Hf2Pd4Pt9 in P63/mcm, hexagonal, pH: 14 / a Pourbaix diagram (r2SCAN, with tabulated energies of ions and oxides) / driving force to decompose in water at pH 14 and 0 V: 0.29 eV per atom / share of its atoms other than O and H that dissolve or leave as gas at pH 14 and 0 V: 0.00 % / volume of the solids with oxygen that it turns into at pH 14 and 0 V, over its own: 0.3